Calculated properties

[HISS] TiMo2AlC2 (P63/mmc): cell volume per atom = 11.7 A^3/atom
[HSE06+D3(BJ)] S3Se5Sn4 (Pm, monoclinic): cell volume per atom = 23.7 A^3/atom
[N12] HfP2Sc (R-3m, rhombohedral): cell volume per atom = 16.9 A^3/atom
[PET-OMAD-S+D3(BJ) (machine-learned potential)] C16H10HgN4S4 (C2), -0.8% biaxial strain in the (001) plane: cell volume per atom = 11.4 A^3/atom; vs measured: unstrained C16H10HgN4S4 (C2): volume 12.51 Å³/atom (105 K, diffraction)
[r²SCAN+D3(BJ)-ATM] C12H10Cl2HgN2O4 (P-1): cell volume per atom = 11.1 A^3/atom; vs measured: volume 11.63 Å³/atom (298 K, diffraction)
[r²SCAN+D3(BJ)] C3H6N10O3 (P1, triclinic), at 2 GPa: cell volume per atom = 8.5 A^3/atom; vs measured: C3H6N10O3 (P1) at ambient pressure: volume 9.53 Å³/atom (296 K, diffraction)
[rVV10] scandium oxyiodide (C2/m, monoclinic): cell volume per atom = 22.7 A^3/atom
[DFT-PBEsol] CoRu7 (Fm-3m, cubic), +0.8% isotropic strain within the (001) plane: cell volume per atom = 13.1 A^3/atom